Simulation summary

NbSnS$_2$Se$_2$ (R3m), at 3 GPa; DFT-HSE06; theoretical band gap 0.00 eV
TaNb$_3$C$_4$ (Pm$\bar{3}$m); TPSS; volume 11.4 Å³/atom
Hf$_2$PtSe$_3$Te$_3$ (Cm), +1.6% uniaxial strain along [100], other dimensions held; HSE06+D3; mean distance to the nearest neighbour 2.635 Å; shortest distance from Pt to its first shell of neighbours 2.523 Å; longest distance from Pt to its first shell of neighbours 2.705 Å
SrAg$_2$Hg$_6$ (Immm); DFT-PBEsol; density of states within about 0.2 eV of the Fermi level 0.345 states/eV per atom
K$_2$TeF$_2$Cl$_4$ (I4/mmm); DFT-HSE06; volume 26.9 Å³/atom
Al$_2$TeO$_6$ (P$\bar{3}$1m), +3% biaxial strain in the (11-20) plane, other dimensions held; DFT (LDA); mean electron effective mass 0.27 m_e
SrRhIrGe$_2$ (I$\bar{4}$m2); LAK; volume 19.8 Å³/atom
Ag2CdGeSSe3 (Cm); PET-OMAD-S (machine-learned potential); volume 24.8 Å³/atom
HfTiO$_4$ (hafnium titanate) (Pm); HSEsol; theoretical band gap 3.86 eV; vs experimental value: HfTiO4 (orthorhombic, Pbcn): optical gap = 3.42 eV (nanostructure, nanocrystalline sputtered film, allowed indirect transition, optical transmission)
BaSrAg$_2$O$_8$ (P1), on the lattice of BaSrCu2O8; evGW0@PBEsol; theoretical band gap 2.08 eV
Cu$_2$Se$_3$ (R$\bar{3}$m); LDA (VWN); theoretical band gap 0.00 eV
C2H5N11O2 (P-1); PET-OMat-S+D3(BJ) (machine-learned potential); volume 10.6 Å³/atom; vs experimental value: volume = 10.44 Å³/atom (153 K, diffraction)
zinc blende gallium nitride (F$\bar{4}$3m); DFT-r2SCAN; volume 11.4 Å³/atom; vs experimental value: GaN (P63mc): volume = 11.52 Å³/atom (diffraction)
CeBr$_3$ (cerium bromide) (Cmcm); PBEsol+SOC; net magnetic moment 0.23 μB/atom
Ti$_2$Rh (I4/mmm), at 5 GPa; DFT-HSE06; volume 14.7 Å³/atom
C$_{18}$H$_8$N$_4$Se$_2$ (C2/m), at 1 GPa; r2SCAN+D3(BJ); density 2.305 g/cm³; mean distance to the nearest neighbour 1.255 Å; mean distance from the Se site to its first shell of neighbours 1.869 Å
RhCo$_6$ (C2/m); PBEsol+DMFT; theoretical band gap 0.00 eV
V2GaS4 (I41/amd); DFT-PBEsol; net magnetic moment 0.00 μB/atom
Rb2ScSbSe4 (P2/m); DFT-PBEsol; lowest optical phonon at the zone centre (negative if imaginary) 52.60 cm⁻¹; mean electronic relative permittivity 8.535; long-wavelength refractive index (mean over directions) 2.921
K$_2$CdGe (Cmcm), at 3 GPa; DFT (LDA); theoretical band gap 0.00 eV
GdNiSb$_2$ (P4/nmm); DFT-r2SCAN; density of states within about 0.2 eV of the Fermi level 0.573 states/eV per atom; spin polarisation near the Fermi level -13.46 %; largest spin moment on one atom 6.810 μB
MgYRh$_2$Si$_2$ (P$\bar{3}$m1); r2SCAN+SOC; volume 16.8 Å³/atom
C$_{12}$H$_{14}$N$_2$O$_2$Se$_4$ (P2$_1$/c); rVV10; hole mass (harmonic mean over directions) 2.885 m_e; shear modulus (Hill average) 3.97 GPa; Young's modulus (Hill average) 10.81 GPa; Poisson's ratio (Hill average) 0.360
Ta$_5$W$_3$ (Im$\bar{3}$m); DFT-r2SCAN; lattice constant a 6.490 Å; density 17.69 g/cm³; mean distance to the nearest neighbour 2.810 Å
SrMn$_3$O$_4$ (P4/mmm), on the lattice of SrCu3O4; DFT-PBEsol (remark: doubtful); net magnetic moment 1.26 μB/atom
Mg$_3$Zn$_3$S$_4$Se$_2$ (P3m1), +2% uniaxial strain along [1-100], other dimensions held; DFT-HSE06; mean distance to the nearest neighbour 2.417 Å; shortest distance from S to its first shell of neighbours 2.356 Å; longest distance from S to its first shell of neighbours 2.470 Å
Hg$_3$Cd$_5$S$_7$Se (P3m1); Stillinger-Weber (force field); elastic constant C44 29.61 GPa; Poisson's ratio (Hill average) 0.276; longitudinal speed of sound in a polycrystal 4.201 km/s; transverse speed of sound in a polycrystal 2.338 km/s; elastic Debye temperature 264.1 K
Co7Cu (Fm-3m); DFT-PBEsol; elastic constant C44 156.4 GPa; largest spin moment on one atom 1.585 μB; Poisson's ratio (Hill average) 0.301; longitudinal speed of sound in a polycrystal 6.317 km/s; transverse speed of sound in a polycrystal 3.371 km/s; elastic Debye temperature 512.6 K
NbW$_3$Se$_5$Te$_3$ (P3m1); r2SCAN+D3(BJ); volume 22.6 Å³/atom
Ti$_2$Rh$_2$GaAl (P$\bar{6}$m2); DFT-PBEsol; density of states within about 0.2 eV of the Fermi level 0.639 states/eV per atom; shear modulus (Hill average) 57.80 GPa; Young's modulus (Hill average) 156.5 GPa; elastic constant C11 306.6 GPa; elastic constant C12 156.9 GPa; elastic constant C13 94.74 GPa
Lu$_2$O$_2$Se (lutetium oxyselenide) (P$\bar{3}$m1); SevenNet-l3i5 (machine-learned potential); volume 16.3 Å³/atom
RbNdS2 (R-3m), +1.5% shear strain between [0001] and [11-20]; PBEsol+SOC; net magnetic moment 0.74 μB/atom